{"formula": "MoBiCaNaO6", "sg": "Pna21", "xc": "r2SCAN", "shear modulus G [GPa]": 22, "Young's modulus E [GPa]": 57}
{"formula": "chalcopyrite BeSiAs2(101) surface", "xc": "r2SCAN", "surface energy [J m⁻²]": 1.07}
{"formula": "InSc15Fe7PbS32", "sg": "Cm", "xc": "r2SCAN", "E_form [eV per atom]": -1.63}
{"formula": "Bi3Sc3Mo2Se10S3", "sg": "P312", "xc": "HSE06+D3", "calculated bandgap [eV]": 1.12}
{"formula": "Bi2CaO4", "sg": "P42/mbc", "xc": "r2SCAN", "calculated bandgap [eV]": 3.09}
{"formula": "Al16GaInRu9Co9(001) surface", "sg": "Pmmm", "xc": "RPBE", "H adsorption energy (RPBE) [eV]": -0.47}
{"formula": "PbRh2Lu(331) surface", "sg": "Fm-3m", "xc": "PBEsol", "surface energy [J m⁻²]": 1.27}
{"formula": "Al4La3BaO12(411) surface", "sg": "Im-3m", "xc": "r2SCAN", "surface energy [J m⁻²]": 1.36}
{"formula": "Rb2PtH4", "sg": "P42/mnm", "case": "(201) surface", "xc": "r2SCAN", "surface energy [J m⁻²]": 0.19}
{"formula": "Ag2MgGeO4", "sg": "C2/m", "xc": "QSGW with the vertex", "fundamental gap from vertex-corrected quasiparticle self-consistent GW [eV]": 2.68, "minimum direct band gap from QSGW with vertex corrections [eV]": 3.06}
{"formula": "CoMnAs2(10-10) surface", "sg": "P-3m1", "xc": "RPBE", "remark": "on (10−10), C next to Mn, H to Co and Mn", "RPBE energy barrier for dissociative chemisorption of CH4(g) [eV]": 1.57, "transition-state energy E_TS for dissociative adsorption of CH4 with the RPBE functional [eV]": 1.57, "RPBE energy of CH4 fragments coadsorbed on neighboring sites [eV]": 1.49}
{"formula": "YInS2", "sg": "R-3m", "xc": "r²SCAN+rVV10", "bulk modulus B [GPa]": 49}
{"formula": "Rh2ThAs", "sg": "Pna21", "xc": "r²SCAN+rVV10", "E_form [eV per atom]": -1.00}
{"formula": "Al4HfC4", "sg": "P-3m1", "xc": "HSE06", "calculated bandgap [eV]": 0.00}
{"formula": "Sc4Hf4C9", "sg": "P2/m", "xc": "a learned potential, on a structure that the potential relaxed and DFT didn't", "equilibrium volume V_0 from ML force field relaxation only (no DFT relaxation) [Å³ per atom]": 13.11, "formation energy from a machine-learning potential on its own relaxed structure without DFT relaxation [eV per atom]": -0.697, "MLIP energy above competing phases (MLIP-relaxed structure, no DFT relaxation) [meV per atom]": 114}
{"formula": "YMg2", "sg": "Fd-3m", "xc": "r2SCAN", "volume per atom [Å³ per atom]": 25.9, "experiment": "YMg2 (P63/mmc): volume 25.65 Å³/atom (diffraction)"}